Computed values

| Formula | Symmetry | Functional | Remark | Result | expt. |
|---|---|---|---|---|---|
| monoclinic CuAg₂TaSSe₃ | Cm | r2SCAN meta-GGA | - | density 5.641 g/cm³; mean distance to the nearest neighbour 2.407 Å; lattice constant a 8.775 Å; lattice constant b 8.567 Å; lattice constant c 5.714 Å; β of the conventional cell 91.74 ° | - |
| Lu3In3Te5Se | Cm | HSE06 hybrid DFT | - | density 6.721 g/cm³; mean distance to the nearest neighbour 3.043 Å; lattice constant a 7.419 Å; lattice constant b 12.83 Å; lattice constant c 8.597 Å; β of the conventional cell 106.7 ° | - |
| triclinic In₄Ga₂ScAlO₁₂ | P1 | r2SCAN meta-GGA | - | density 5.910 g/cm³; mean distance to the nearest neighbour 1.939 Å; lattice constant a 6.362 Å; lattice constant b 6.403 Å; lattice constant c 7.153 Å; mean distance from Al to its 6 nearest neighbours 1.945 Å | - |
| Ru2PdNiSiGe3 | Cm | r2SCAN meta-GGA | - | density 8.813 g/cm³; mean distance to the nearest neighbour 2.425 Å; lattice constant a 11.26 Å; lattice constant b 6.361 Å; lattice constant c 8.547 Å; β of the conventional cell 130.9 ° | - |
| cubic ordered Mg₀.₂₅Cd₁.₇₅Si | P4̄3m | r2SCAN meta-GGA | - | density 5.852 g/cm³; mean distance to the nearest neighbour 2.762 Å; lattice constant a 6.399 Å; mean distance from Mg to its 4 nearest neighbours 2.744 Å; mean distance from Cd to its 4 nearest neighbours 2.775 Å | - |
| Ni4MnFe3 | I4/mmm | DFT (PBEsol) | - | density 8.828 g/cm³; mean distance to the nearest neighbour 2.465 Å; lattice constant a 4.929 Å; lattice constant c 7.080 Å; mean distance from Fe to its 12 nearest neighbours 2.478 Å; mean distance from Mn to its 12 nearest neighbours 2.478 Å | - |
| tetragonal Ca₄CuAg₃Te₄F₄ | I4̄2m | r2SCAN meta-GGA | - | density 5.768 g/cm³; mean distance to the nearest neighbour 2.596 Å; lattice constant a 5.851 Å; lattice constant c 19.07 Å; mean distance from Cu to its 8 nearest neighbours 2.852 Å; mean distance from Ag to its 8 nearest neighbours 2.893 Å | - |
| K3NaH4S4 | P1 | DFT (PBEsol) | - | density 1.349 g/cm³; mean distance to the nearest neighbour 1.917 Å; lattice constant a 4.531 Å; lattice constant b 8.178 Å; lattice constant c 9.059 Å; mean distance from K to its 8 nearest neighbours 3.320 Å | - |
| triclinic Cd₂SnPbAs₂Sb₂ | P1 | r2SCAN meta-GGA | - | density 6.056 g/cm³; mean distance to the nearest neighbour 2.704 Å; lattice constant a 6.394 Å; lattice constant b 6.398 Å; lattice constant c 7.736 Å; mean distance from Sn to its 4 nearest neighbours 2.735 Å | - |
| tetragonal ordered Ta₀.₅Nb₀.₅Ru₃ | P4/mmm | r2SCAN meta-GGA | - | density 12.60 g/cm³; mean distance to the nearest neighbour 2.733 Å; mean distance from Nb to its 12 nearest neighbours 2.740 Å; mean distance from Ta to its 12 nearest neighbours 2.735 Å | - |
| rhombohedral RbK₃In₄Sb₄H₄ | R3m | HSE06 hybrid DFT | - | density 4.014 g/cm³; mean distance to the nearest neighbour 2.335 Å; lattice constant a 9.152 Å; lattice constant c 19.73 Å; mean distance from K to its 3 nearest neighbours 2.843 Å; mean distance from Rb to its 3 nearest neighbours 2.928 Å | - |
| tetragonal RuNi₂Pt₂Pd | I4̄m2 | DFT (PBEsol) | - | density 15.01 g/cm³; mean distance to the nearest neighbour 2.623 Å; lattice constant a 3.718 Å; lattice constant c 22.90 Å; mean distance from Pt to its 12 nearest neighbours 2.650 Å; mean distance from Ni to its 12 nearest neighbours 2.650 Å | - |
| orthorhombic calcium ruthenium trioxide | Cmcm | r2SCAN meta-GGA | - | density 5.645 g/cm³; mean distance to the nearest neighbour 2.058 Å; lattice constant a 3.153 Å; lattice constant b 9.701 Å; lattice constant c 7.277 Å; mean distance from Ru to its 6 nearest neighbours 1.999 Å | a = 3.115, b = 9.827, c = 7.296 Å (powder XRD, on the paper's own axes) |
| orthorhombic YGaCu₂O₄ | Imm2 | r2SCAN meta-GGA | - | density 5.518 g/cm³; mean distance to the nearest neighbour 1.899 Å; lattice constant a 3.270 Å; lattice constant b 22.77 Å; lattice constant c 5.654 Å; mean distance from Y to its 6 nearest neighbours 2.250 Å | - |
| orthorhombic Ag₂FeSnS₄ | Pmn2₁ | DFT (PBEsol) | not the ground state | density 4.902 g/cm³; mean distance to the nearest neighbour 2.333 Å; lattice constant a 7.746 Å; lattice constant b 6.924 Å; lattice constant c 6.550 Å; mean distance from S to its 4 nearest neighbours 2.431 Å | Ag2FeSnS4 (hocartite, tetragonal, I-42m): density = 4.77 g/cm³ |
| orthorhombic HfCoNi₃Ga₃ | I2₁2₁2₁ | r2SCAN meta-GGA | - | density 10.14 g/cm³; mean distance to the nearest neighbour 2.512 Å; lattice constant a 5.834 Å; lattice constant b 5.867 Å; lattice constant c 11.92 Å; mean distance from Co to its 14 nearest neighbours 2.715 Å | - |
| monoclinic Ba₂CPNBr₂ | Cm | r2SCAN meta-GGA | - | density 3.802 g/cm³; mean distance to the nearest neighbour 2.371 Å; lattice constant a 9.687 Å; lattice constant b 5.119 Å; lattice constant c 8.795 Å; β of the conventional cell 100.2 ° | - |
| monoclinic K₂BiSbS₂Se₂ | Cm | DFT (PBEsol) | - | density 4.742 g/cm³; mean distance to the nearest neighbour 2.868 Å; lattice constant a 14.32 Å; lattice constant b 8.250 Å; lattice constant c 8.873 Å; β of the conventional cell 122.5 ° | - |
| tetragonal La₄Al₃InO₄ | I4mm | r2SCAN meta-GGA | - | density 4.933 g/cm³; mean distance to the nearest neighbour 2.564 Å; lattice constant a 5.677 Å; lattice constant c 17.03 Å; mean distance from In to its 4 nearest neighbours 3.057 Å; mean distance from Al to its 4 nearest neighbours 2.991 Å | - |
| Ti2TaSi4Ge2 | C2 | r2SCAN meta-GGA | - | density 6.717 g/cm³; mean distance to the nearest neighbour 2.587 Å; lattice constant a 4.801 Å; lattice constant b 8.286 Å; lattice constant c 6.640 Å; β of the conventional cell 90.12 ° | - |
| orthorhombic Zr₃SnO₈ | Immm | HSE06 hybrid DFT | - | density 5.706 g/cm³; mean distance to the nearest neighbour 2.079 Å; lattice constant a 6.475 Å; lattice constant b 6.819 Å; lattice constant c 6.860 Å; mean distance from Sn to its 6 nearest neighbours 2.074 Å | - |
| tetragonal Zr₈Ni₂AlGa | P422 | r2SCAN meta-GGA | - | density 6.683 g/cm³; mean distance to the nearest neighbour 2.725 Å; lattice constant a 6.656 Å; lattice constant c 5.294 Å; mean distance from Al to its 10 nearest neighbours 2.851 Å; mean distance from Ga to its 10 nearest neighbours 2.849 Å | - |
| tetragonal Pd₅SnSe₂ | I4/mmm | r2SCAN+D3(BJ) | - | density 9.348 g/cm³; mean distance to the nearest neighbour 2.575 Å; mean distance from Se to its 4 nearest neighbours 2.496 Å | - |
| Ba4Zn2BiSb3 | Cm | HSE06 hybrid DFT | - | density 5.615 g/cm³; mean distance to the nearest neighbour 3.082 Å; lattice constant a 18.04 Å; lattice constant b 4.809 Å; lattice constant c 8.552 Å; β of the conventional cell 90.25 ° | - |